Calculations on BeCdSe2 (space group P-4m2) with DFT-r2SCAN yield a lattice parameter a of 3.912 Å and a lattice constant c of 5.873 Å. With DFT-r2SCAN, we obtain for InTi₄SbN₂ (space group P6̄m2) a lattice parameter a of 3.185 Å, a lattice constant c of 13.22 Å, a crystallographic density Dx of 6.518 g cm⁻³, an average distance from each atom to its closest neighbor of 2.310 Å and a smallest interatomic separation of 2.098 Å. Calculations on the Ni_Pb defect in B1 lead monoselenide (1 of 16 replaced) with DFT-r2SCAN yield a lattice parameter a of 6.162 Å, an average distance from the dopant site to its 6 nearest neighbors of 3.021 Å and a ΔV_atom/V_atom of -0.757 %. With DFT-PBEsol, we obtain for Ni₇Pd (space group P4/mmm) a lattice parameter a of 2.518 Å and a lattice constant c of 13.85 Å. Calculations on Ti2Pt2S3Se5 (space group Pm) with r2SCAN+D3(BJ) yield a lattice parameter a of 6.187 Å, a unit-cell parameter b of 3.574 Å, a lattice constant c of 11.31 Å and a conventional unit cell angle β of 90.03 deg. With DFT-r2SCAN, we obtain for Heusler SnPd₂Ti (space group Fm3̄m) a lattice parameter a of 6.418 Å. Experiment gives it a = 6.335 Å (cubic MnCu2Al-type full Heusler, 300 K, powder XRD). Calculations on the Sn_Nb defect in Co₆NbTi (space group P6̄m2) (1 of 6 replaced) with DFT-r2SCAN yield a lattice parameter a of 5.094 Å, a lattice constant c of 4.089 Å, an average distance from the dopant site to its 12 nearest neighbors of 2.577 Å and a ΔV_atom/V_atom of 0.516 %. Calculations on the Pd_Ni defect in Ni₂SrGe (space group P6₃/mmc) (1 of 16 replaced) with DFT-r2SCAN yield a lattice parameter a of 4.117 Å, a lattice constant c of 10.47 Å, an average distance from the dopant site to its 6 nearest neighbors of 2.539 Å and a ΔV_atom/V_atom of 1.028 %.